Crystal & Space group & System & Method & Remark & Result & experiment \\
\hline
cesium platinum silicide CsPt$_{4}$Si$_{4}$ & I4/m, No. 87 & - & r2SCAN+rVV10 & - & V/N 18.6 Å^3/atom & - \\
Li-Ir-Zn compound LiIrZn$_{2}$ & Fm-3m, No. 225 & - & r2SCAN & - & signed spin polarisation of the current (majority +, minority −) 0.0 %; lowest plasma frequency ω$_{p}$ along any direction 7.05 eV; free-carrier plasma frequency along the direction where it is highest 7.05 eV; resistivity × mean free path (ρλ) 10.0 10⁻¹⁶ Ω m²; resistivity–mean free path product along the most favorable axis 10.0 10⁻¹⁶ Ω m²; ρ × λ (worst-case axis) 10.0 10⁻¹⁶ Ω m² & - \\
MgZnSi2O6 & Pbca & - & r2SCAN & - & calculated E$_{gap}$ 4.67 eV & - \\
K3LiCa4(BO3)4 & R3 & - & r2SCAN & without LO-TO splitting & highest Γ-point phonon frequency 1318 cm^-1 & - \\
beta-tellurium trioxide & - & - & r2SCAN & - & hole effective mass in the heaviest direction 4.511 m₀; vertical energy spacing from the valence band edge to the next band below 0.07 eV & - \\
ClN$_{3}$Rb$_{2}$ & I4/mmm, No. 139 & - & r2SCAN & - & total magnetic moment per atom 0.00 μB/atom & - \\
CaAgSb & Pnma & - & a learned potential, at 300 K with vibrations, on a structure that the potential relaxed and DFT didn't & - & volume at 300 K from a machine-learned potential including vibrational effects 24.72 Å^3/atom & volume 24.75 Å³/atom (diffraction) \\
BrIrSe & F-43m, No. 216 & - & r2SCAN+rVV10 & - & V/N 24.2 Å^3/atom & - \\
KCuZrS3 & Cmcm & - & r2SCAN+rVV10 & without LO-TO splitting & highest Γ-point phonon frequency 344 cm^-1 & - \\
VMoH4 & P4/mmm & no spin & r2SCAN & - & V/N 6.6 Å^3/atom & - \\
GeSbSr & Cmcm, No. 63 & - & r2SCAN & - & V/N 29.3 Å^3/atom & - \\
AuFSrTe & P4/nmm, No. 129 & - & r2SCAN+rVV10 & - & enthalpy of formation -2.04 eV atom⁻¹ & - \\
ordered GeTe$_{0.5}$Se$_{0.25}$S$_{0.25}$ & Cm, No. 8 & - & HSE06 & - & calculated smallest direct gap 0.94 eV & - \\
indium aluminum fluoride In$_{2}$AlF$_{9}$ & P321, No. 150 & - & HSE06 & - & calculated E$_{gap}$ 6.99 eV & - \\
L12 PbPt$_{3}$ & - & - & r2SCAN & - & total magnetic moment per atom 0.00 μB/atom & - \\
potassium thallium telluride KTlTe$_{2}$ & P-6m2, No. 187 & gap: own, wavelength: 2000, thickness: 500 & r2SCAN+rVV10 & - & calculated absorption onset offset E$_{onset}$ − E$_{g}$ 1.15 eV; calculated Kane energy parameter of the lowest vertical band-to-band transition 0.00 eV; spread in the absorption edge across light polarizations 1.16 eV; absorption coefficient at 2000 nm 0.00 per μm; maximum theoretical power conversion efficiency (PCE) of a solar absorber layer 500 nm thick 1.5 % & - \\
rubidium vanadium oxide Rb$_{4}$V$_{2}$O$_{7}$ & P-3m1, No. 164 & - & r2SCAN & - & average electron effective mass 6.07 m₀ & - \\
Ta-Re compound Ta$_{2}$Re & P-3m1, No. 164 & - & r2SCAN & - & signed spin polarisation of the current (majority +, minority −) 0.0 %; lowest plasma frequency ω$_{p}$ along any direction 6.47 eV; free-carrier plasma frequency along the direction where it is highest 6.54 eV; average product of resistivity and electron mean free path (ρ × λ) 9.1 10⁻¹⁶ Ω m²; resistivity–mean free path product along the most favorable axis 9.0 10⁻¹⁶ Ω m²; ρ × λ (worst-case axis) 9.3 10⁻¹⁶ Ω m² & - \\
Zn$_2$NbOCl$_6$ & No. 12 & - & r2SCAN+rVV10 & - & ρ 3.39 g/cm³; energy of cohesion 3.77 eV atom⁻¹ & - \\
LiTe3 & R-3m & no spin & r2SCAN & - & enthalpy of formation -0.20 eV atom⁻¹ & - \\
GeMg$_{4}$S$_{5}$ & I4, No. 79 & - & r2SCAN & - & ρ 3.01 g/cm³; energy of cohesion 3.90 eV atom⁻¹ & - \\
CuScS2 & P21/m & - & r2SCAN & - & calculated E$_{gap}$ 1.08 eV & CuScS2 (P3m1): band gap 1.8 eV (optical absorption) \\
thorium hafnium oxide ThHfO$_{4}$ & P2/c, No. 13 & - & r2SCAN & - & enthalpy of formation -3.95 eV atom⁻¹ & - \\
cesium aluminum sulfide CsAlS$_{2}$ & C2/c, No. 15 & - & r2SCAN+rVV10 & without LO-TO splitting & highest Γ-point phonon frequency 528 cm^-1 & - \\
CaCO$_{3}$ (calcium carbonate) & P-1, No. 2 & - & r2SCAN & - & ρ 2.77 g/cm³; decomposition energy ΔE$_{d}$ (compound minus competing phases) 7 meV/atom; energy of cohesion 6.07 eV atom⁻¹ & CaCO3 (R-3c): cohesive energy 2849.3 kJ/mol (298.15 K, enthalpy of atomisation at 298 K); CaCO3 (calcite, R-3c): density 2.71 g/cm³ (298 K) \\
CrB-type nickel monoboride & - & - & r2SCAN & - & total magnetic moment per atom 0.00 μB/atom & - \\
AcGaO$_{6}$Te & P312, No. 149 & - & HSE06 & - & calculated smallest direct gap 4.96 eV & - \\
SrZnPF & P4/nmm & - & HSE06 & - & enthalpy of formation -2.03 eV atom⁻¹ & - \\
NbSSe & Cm, No. 8 & wavelength: 550, thickness: 200 & r2SCAN, for the best-conducting or the mean polarisation & above a zero of ε1 at 2.58 eV that is too damped to count & lowest plasmon energy (best-conducting or mean polarization) 21.04 eV & - \\
gold tin antimonide AuSn$_{3}$Sb$_{6}$ & R-3m, No. 166 & - & PBEsol & - & total magnetic moment per atom 0.00 μB/atom & - \\
ordered PdGa$_{0.5}$Al$_{0.5}$ & Fm-3m, No. 225 & - & PBEsol & - & ρ 9.07 g/cm³; DOS at the Fermi level 0.34 per eV per atom & - \\
BaSrNH & R3m & - & r2SCAN & - & high-frequency dielectric constant ε$_{∞}$ (r2SCAN) 5.85 & - \\